{"compound": "In2Ga3As5", "space_group": "Cm", "system": "lead-on-indium substitution (Pb_In) (site 1 of 2), on 1 of 6 sublattice sites", "method": "DFT (PBEsol)", "computed HOMO-LUMO gap [eV]": 0.000}
{"compound": "HfSiTe", "space_group": "P4/nmm", "system": "selenium-on-tellurium substitution (Se_Te), on 1 of 8 sublattice sites", "method": "rev-vdW-DF2", "remark": "doubtful: it includes the strain energy of another functional's geometry", "substitution energy E_sub [eV]": -0.72}
{"compound": "Al4PSb2As", "space_group": "Cm", "method": "PET-MAD-S 1.6 (machine-learned potential)", "K0 [GPa]": 61}
{"compound": "AgAl3", "system": "(010) film, thickness ≈ 12 Å, indexed as {110} in the underlying cubic cell, Ni substituted for the outermost Ag", "method": "r²SCAN+rVV10", "work function [eV]": 4.34}
{"compound": "(100) NaBiSSe surface", "space_group": "Pmn21", "system": "film thickness 8.4 Å", "method": "DFT (PBEsol)", "CBM depth below vacuum [eV]": 3.92}
{"compound": "Ag", "space_group": "Fm-3m", "method": "DFT (PBE)", "V/N [Å³/atom]": 17.8, "measured": "volume = 17.05 Å³/atom (293 K, diffraction)"}
{"compound": "(010) Sr3Ca2O5 surface", "space_group": "C2/m", "system": "film thickness 3.5 Å", "method": "DFT (PBE)", "remark": "doubtful", "computed band gap [eV]": 2.78}
{"compound": "(11-20) GaAl2PAs2 surface", "space_group": "P3m1", "system": "film thickness 4.0 Å", "method": "HSE06@PBE", "computed Eg (direct) [eV]": 2.753}